Computed values

compound, symmetry, method, volume [Å³/atom], expt.
Bi₂Y₄AsS, P2/m, r2SCAN+rVV10, 26.7, -
Bi₂Ca₄S, I4₁/acd, r2SCAN+rVV10, 31.5, -
Ag2CuRhO4, P2/m, DFT-r2SCAN, 12.2, -
MgVO2, R-3m, r2SCAN+U, 9.7, -
RhNiFe₁₄, Cmmm, DFT-r2SCAN, 11.9, -
BiGd₂I₂, P-3m1, r2SCAN+rVV10, 36.0, -
Ag₂RbAsSe₄, I222, r2SCAN+rVV10, 27.4, -
Na2In2TeS6, C2/m, DFT-r2SCAN, 23.3, -
Sr5Ge2Bi2, Cmce, r2SCAN+rVV10, 34.6, -
KTl2SeF, P21/m, r2SCAN+rVV10, 27.5, -
Sc2TaRu3, P4/mmm, DFT-r2SCAN, 16.1, -
SnF2, P-3m1, r2SCAN+rVV10, 17.5, SnF2 (P212121): volume 18.11 Å³/atom (diffraction)